First-principles data

In experiments on unstrained CuAlTe2 (I-42d), the band gap is 2.06 eV (approximate). We ran r2SCAN on chalcopyrite CuAlTe₂ (+1.6% uniaxial strain along [100]) and found that its calculated smallest valence-to-conduction band gap at the same k-point is 1.625 eV.

We ran DD-RSH-CAM on hexagonal SrNiO3 [P63/mmc] (+2.4% biaxial strain in the (11-20) plane) and found that its calculated smallest valence-to-conduction band gap at the same k-point is 4.183 eV.

We ran GLLB-SC on CaSn₂Te₃ [P3̄m1] (+2% biaxial strain in the (0001) plane, other dimensions held) and found that its calculated smallest valence-to-conduction band gap at the same k-point is 1.190 eV.

We ran HSE06 on CsPH [C2/m] and found that its calculated smallest valence-to-conduction band gap at the same k-point is 1.528 eV and its harmonic mean of the directional hole effective masses is 0.625 m0.

We ran r2SCAN on SnGeO₃ [Cmcm] and found that its calculated smallest valence-to-conduction band gap at the same k-point is 0.613 eV.

We ran HSE06 on Pb₂Hg₃S₄Se [Imm2] and found that its calculated smallest valence-to-conduction band gap at the same k-point is 1.323 eV.

When Cs₂AuBi [Cmcm] (+3% biaxial strain in the (001) plane, other dimensions held) is calculated with PBEsol, the calculated smallest valence-to-conduction band gap at the same k-point is 0.772 eV.

When SeO₂Cl₂ [Fdd2] (at 8 GPa) is calculated with BLYP+D3(BJ) (remark: doubtful: it relaxed to a cell whose proportions differ from the given one's by over 8%), the calculated smallest valence-to-conduction band gap at the same k-point is 0.667 eV.

When unstrained SnS2 (CdI2 type (C6), P-3m1) is measured, the smallest direct gap is 2.88 eV (direct transition, optical absorption). When 4H-SnS2 [P63mc] (+2% uniaxial strain along [11-20]) is calculated with HSE06+D3, the calculated smallest valence-to-conduction band gap at the same k-point is 2.507 eV, the 50th-percentile optical transition energy is 6.683 eV, the energy relative to the unstrained structure is 3.309 meV per atom and the tension-positive uniaxial stress is 2.249 GPa.

As measured, unstrained BaIn2O4 (monoclinic, P21/c) has a band gap of 2.8 eV (powder, diffuse reflectance). We ran TPSSh on BaIn₂O₄ [P2₁/m] (-1.6% biaxial strain in the (100) plane) and found that its calculated smallest valence-to-conduction band gap at the same k-point is 3.502 eV.

Experimentally, CdSiP2 (I-42d) has a smallest direct gap of 2.65 eV (chalcopyrite, 293 K, thermoreflectance). We ran MS1 on CdSiP₂ [I4̄2d] and found that its calculated smallest valence-to-conduction band gap at the same k-point is 1.813 eV.

We ran HSE06+D3 on C6H11NO5 [P1] and found that its calculated smallest valence-to-conduction band gap at the same k-point is 6.726 eV.

When KCdBiBr₆ [P312] is calculated with DD-RSH-CAM, the calculated smallest valence-to-conduction band gap at the same k-point is 5.480 eV.

When Hf₂ZrS₃Se₃ [Cm] is calculated with AK13, the calculated smallest valence-to-conduction band gap at the same k-point is 1.310 eV.

We ran HSE06 on K₂SrZn₂S₄ [C2/m] and found that its calculated smallest valence-to-conduction band gap at the same k-point is 3.390 eV.

We ran HSEsol+SOC on C₁₄H₄Se₁₂ [P1̄] and found that its calculated smallest valence-to-conduction band gap at the same k-point is 1.742 eV and its harmonic mean of the directional hole effective masses is 1.243 m0.

When unstrained PbSnO3 (Fd-3m) is measured, the band gap is 2.8 eV (powder, UV-vis diffuse reflectance). We ran DD-PBE0 on PbSnO₃ [I4/mcm] (+1.5% biaxial strain in the (001) plane) and found that its calculated smallest valence-to-conduction band gap at the same k-point is 3.251 eV.

We ran rev-vdW-DF2 on Te₂Se [P6₃mc] (started as P63mc) and found that its calculated smallest valence-to-conduction band gap at the same k-point is 0.402 eV.

When In₂B₂PAs₃ [Cm] (-0.75% biaxial strain in the (010) plane) is calculated with HSE03, the calculated smallest valence-to-conduction band gap at the same k-point is 0.275 eV.

We ran r2SCAN+D3(BJ) on AsSe [P2₁/c] (+2% uniaxial strain along [010]) and found that its calculated smallest valence-to-conduction band gap at the same k-point is 1.698 eV.

In the lab, Kr (solid, Fm-3m) shows a band gap of 11.61 eV. When Kr [Fm-3m] is calculated with r2SCAN+D3(BJ), the calculated smallest valence-to-conduction band gap at the same k-point is 8.047 eV.

When Bi₄SSeTe₄ [R3m] (+1% uniaxial strain along [11-20]) is calculated with HSE06, the calculated smallest valence-to-conduction band gap at the same k-point is 0.472 eV.

When Pb₄SnS₃Se₂ [I4/mmm] is calculated with HSE06, the calculated smallest valence-to-conduction band gap at the same k-point is 0.483 eV.

We ran QSGW on BaLiBi [P6₃/mmc] and found that its calculated smallest valence-to-conduction band gap at the same k-point is 1.192 eV.